Simulation summary

| compound | symmetry | system | theory | remark | result | experiment |
|---|---|---|---|---|---|---|
| I₆SnSr₂ | No. 166 | - | rev-vdW-DF2 | - | volume 43.7 Å³ per atom | - |
| MoPtRh₂ | No. 25 | uniaxially strained by +2.25% along [010] | r2SCAN | - | density of states within about 0.2 eV of the Fermi level 1.051 states/eV per atom; mean Fermi velocity 3.702 10⁵ m/s; energy relative to the unstrained cell 8.242 meV/atom; uniaxial stress, positive in tension 8.005 GPa | - |
| Al₃As₄In₂Sb | No. 44 | at the lattice parameters of Ga₂Al₃As₄Sb | r2SCAN | - | shear modulus (Hill average) 34.31 GPa; Young's modulus (Hill average) 91.55 GPa; Poisson's ratio (Hill average) 0.334; longitudinal speed of sound in a polycrystal 5.219 km/s; transverse speed of sound in a polycrystal 2.605 km/s | - |
| C16H4F10N4 | P-1 | at 2 GPa | rVV10 | doubtful | hole mass (harmonic mean over directions) 2.347 m_e | - |
| FePdTi₂ | No. 123 | - | PBEsol | - | density of states within about 0.2 eV of the Fermi level 1.046 states/eV per atom; mean Fermi velocity 3.554 10⁵ m/s; spin polarisation near the Fermi level 11.02 %; largest spin moment on one atom 0.980 μB | - |
| O₃PtSr | No. 63 | - | r2SCAN | - | energy of formation -1.75 eV per atom | - |
| Ru7GeSi6 | P4/mmm | - | PBEsol | - | volume 12.5 Å³ per atom | - |
| V6PdGa | Pm-3 | - | MACE-MPA-0 (machine-learned potential) | without LO-TO splitting | top optical phonon 175 cm⁻¹ | - |
| CTi₂ | No. 164 | - | r2SCAN | - | volume 13.3 Å³ per atom | - |
| La₂Ni₉Sc | No. 166 | - | PBEsol | - | energy of formation -0.32 eV per atom | - |
| GaIr₂Ti | No. 139 | - | r2SCAN | - | energy of formation -0.87 eV per atom | - |
| Co₂HfIn₂Ir₂Zr | No. 115 | (001) plane strained biaxially by -1.6% | r2SCAN | doubtful | energy relative to the unstrained cell 5.772 meV/atom | - |
| Ag₄Co₃Cu | No. 123 | - | r2SCAN | - | density of states within about 0.2 eV of the Fermi level 0.379 states/eV per atom; spin polarisation near the Fermi level -39.35 %; largest spin moment on one atom 2.070 μB | - |
| Cl₆Na₃Sc | No. 146 | - | PBEsol | - | energy of formation -1.98 eV per atom | - |
| ordered HfS₁.₅Se₀.₅ | No. 8 | - | HLE17 | - | hole mass (harmonic mean over directions) 0.906 m_e | - |
| Al₄CoNi₃ | No. 123 | - | PBEsol | without LO-TO splitting | top optical phonon 385 cm⁻¹ | - |
| ordered BiSe₁.₇₅S₀.₂₅ | No. 8 | uniaxial [010] strain of -2.4%, laterally clamped | HSE06+D3(BJ) | - | calculated band gap 1.24 eV | - |
| AuCs | No. 221 | under 8 GPa pressure | GW (G₀W₀@PBE) | - | calculated band gap 1.09 eV | AuCs (Pm-3m) at ambient pressure: band gap = 2.5 eV |
| CdCl₆K₄ | No. 167 | - | HSE06 | - | calculated band gap 5.42 eV | - |
| N₂Se₂Sr₅ | No. 12 | (001) plane strained biaxially by -1.5% | r2SCAN | - | hole mass (harmonic mean over directions) 1.736 m_e; energy relative to the unstrained cell 3.998 meV/atom; mean in-plane stress, positive in tension -1.567 GPa | - |
| CdSbTi₄ | No. 187 | - | mBEEF | - | volume 17.7 Å³ per atom | - |
| SSeSi | No. 14 | - | GLLB-SC | - | calculated smallest direct gap 4.945 eV | - |
| AsGa₂O₆P | No. 160 | - | r2SCAN | - | energy of formation -1.72 eV per atom | - |
| Be₄Te₅Zn | No. 119 | - | GFN1-xTB (tight binding) | - | elastic constant C44 60.02 GPa; Poisson's ratio (Hill average) 0.246; longitudinal speed of sound in a polycrystal 5.184 km/s; transverse speed of sound in a polycrystal 3.008 km/s; elastic Debye temperature 350.3 K | - |